CsLaHgBr6 [P312], at 1 GPa / r2SCAN / volume: 39.3 Å³/atom
TaGe [Fdd2] / OFR2 / volume: 17.6 Å³/atom
tetragonal ordered Ta1.5Nb0.5Cr [P4/mmm] / r2SCAN / volume: 15.8 Å³/atom
CuAlS2 [P63/mmc], +1.2% uniaxial strain along [11-20] / vdW-DF-C09 / volume: 18.7 Å³/atom; vs observed: unstrained CuAlS2 (I-42d): volume = 18.38 Å³/atom (diffraction)
Ca3SnSe4 [P4/mmm], at 1 GPa / r2SCAN / volume: 26.1 Å³/atom
SrAg2Te2 [P-3m1] / AM05 / volume: 28.7 Å³/atom
ZnO, uniaxial [1-100] strain of -1% / optB88-vdW / volume: 12.1 Å³/atom; vs observed: unstrained ZnO (P63mc): volume = 11.90 Å³/atom (298 K, diffraction)
tetragonal ordered Cd0.5Zn0.5Se [P-4m2] / Stillinger-Weber (force field) / volume: 25.1 Å³/atom
cubic NaCaCdP [F-43m] / HSEsol / volume: 22.6 Å³/atom
trigonal ordered Hg0.375Zn0.625S0.625Se0.375 [P3m1] / Stillinger-Weber (force field) / volume: 22.7 Å³/atom
NbPt2 [Immm] / PET-MAD-S 1.6 (machine-learned potential) / volume: 15.9 Å³/atom; vs observed: volume = 15.60 Å³/atom (diffraction)
monoclinic In6AsPS4 [C2/m] / SOGGA11 / volume: 21.8 Å³/atom